| Formula | Space group | System | Functional | Result | experiment |
|---|---|---|---|---|---|
| F6PdSr | R-3m | - | DFT (r2SCAN) | lattice constant a 7.225 Å; cell parameter along the c axis 6.933 Å; density 4.896 g/cm^3; average distance from each atom to its closest neighbor 2.012 Å | - |
| Ga3SnSr2Zn4 | P-4m2 | - | DFT (r2SCAN) | lattice constant a 4.398 Å; cell parameter along the c axis 10.95 Å; density 5.997 g/cm^3; average distance from each atom to its closest neighbor 2.735 Å; minimum distance from Zn to its nearest neighbors 2.507 Å; first-shell Zn bond distance (max.) 2.724 Å | - |
| Au5In2Sn2 | P-3m1 | at a pressure of 0.5 GPa | DFT (PBEsol) | lattice constant a 4.317 Å; cell parameter along the c axis 11.82 Å; density 12.64 g/cm^3; average distance from each atom to its closest neighbor 2.807 Å | - |
| C3Ge6Si5 | Cm | -2% [001] uniaxial strain | DFT (r2SCAN) | lattice constant a 25.82 Å; unit cell dimension b 3.605 Å; cell parameter along the c axis 5.052 Å; density 4.404 g/cm^3; average distance from each atom to its closest neighbor 2.065 Å; minimum distance from Si to its nearest neighbors 1.907 Å | - |
| C5H9NO3S | P1 | at 3 GPa | r²SCAN+D3(BJ) | lattice constant a 4.764 Å; unit cell dimension b 5.439 Å; cell parameter along the c axis 6.155 Å; density 1.796 g/cm^3; average distance from each atom to its closest neighbor 1.136 Å; first-shell O bond distance (max.) 1.253 Å | C5H9NO3S (P1): a = 5.09, b = 5.884, c = 6.521 Å (295 K, X-ray diffraction, on the paper's own axes) |
| C9H8ClNO3 | P-1 | at 1.5 GPa | HSE06+D3 | lattice constant a 6.441 Å; unit cell dimension b 7.197 Å; cell parameter along the c axis 10.58 Å; density 1.662 g/cm^3; average distance from each atom to its closest neighbor 1.163 Å; minimum distance from N to its nearest neighbors 1.270 Å | C9H8ClNO3 (P-1): a = 6.796, b = 7.386, c = 10.817 Å (single crystal, 120 K, single-crystal X-ray diffraction, on the paper's own axes) |
| AlHgZr2 | P4/mmm | - | DFT (r2SCAN) | lattice constant a 3.056 Å; cell parameter along the c axis 8.613 Å; density 8.463 g/cm^3; average distance from each atom to its closest neighbor 2.985 Å; d_min(Hg–any atom) 3.056 Å | - |
| SrFeAlSe4 | P4/nbm | - | DFT (PBEsol) | lattice constant a 7.687 Å; cell parameter along the c axis 6.056 Å; density 4.514 g/cm^3; average distance from each atom to its closest neighbor 2.514 Å; minimum distance from Al to its nearest neighbors 2.405 Å; first-shell Al bond distance (max.) 2.405 Å | - |